DFT results

Within revPBE+D3, epsilon-FeSi [P213] (remark: without LO-TO splitting) is found to have a maximum zone-center phonon frequency (no LO-TO splitting) of 501 cm⁻¹. Experiment gives it a highest zone-centre phonon of 436 cm⁻¹ (cubic B20, Raman scattering).

Within HSE06+D3, Tl2TeBr6 [P4/mnc] (remark: D3 may have made this false) is found to have a unit-cell parameter a of 7.313 Å and a c of 10.881 Å. As measured, it has a = 7.468, c = 10.682 Å (diffraction).

Na2W2O7 [Cmce] was studied in r2SCAN+rVV10, where its formation energy equals -2.35 eV per atom. As measured, it has a formation enthalpy of -2401 kJ/mol.

Within DFT (PBEsol), BaSrTi2O6 [Fm-3m] is found to have a unit-cell parameter a of 7.865 Å.

KLuW2O8 [C2/c] was studied in HSE06 hybrid DFT (remark: the highest of several in any direction), where its ω_LO(q → 0) equals 967 cm⁻¹.

portlandite Ca(OH)2 was studied in rev-vdW-DF2, where its B_0 equals 37 GPa. Experiment gives it a bulk modulus of 39.6 GPa (trigonal portlandite (brucite group), single crystal, Brillouin spectroscopy).

Within HSE06 hybrid DFT, T′-Nd2CuO4 [I4/mmm] (remark: 4f levels left out) is found to have a computed E_g^dir of 2.79 eV.

Within r2SCAN meta-GGA, LiCrGe2O6 [P2_1/c] is found to have a formation energy of -2.05 eV per atom.

Within r2SCAN meta-GGA, B20 ReSi is found to have a formation energy of -0.28 eV per atom. In experiments on it, the formation enthalpy is -52.7 kJ/mol (cubic, 298 K, uncertainty 20.9 kJ/mol).

rock salt NbC was studied in PBE+D3, where its longitudinal wave velocity v_l equals 8.77 km/s, its transverse speed of sound equals 5.25 km/s and its Θ_D equals 772 K. Measurements on it find a Debye temperature of 742 K (from elastic constants, per gram-atom basis, average or preferred value).

LaCuOTe [P4/nmm] was studied in revTPSS, where its unit-cell parameter a equals 4.160 Å and its c equals 9.174 Å. In the lab, LaCuOTe (P4/nmm) shows a = 4.178 Å (single crystal, 153 K, single-crystal X-ray diffraction).

Within RPBE, AlSb is found to have a second-order elastic constant C33 of 73.7 GPa, a second-order elastic constant C44 of 36.2 GPa and a second-order elastic constant C66 of 36.2 GPa. Measurements on AlSb (F-43m) find a C44 of 40.76 GPa (single crystal, 298 K).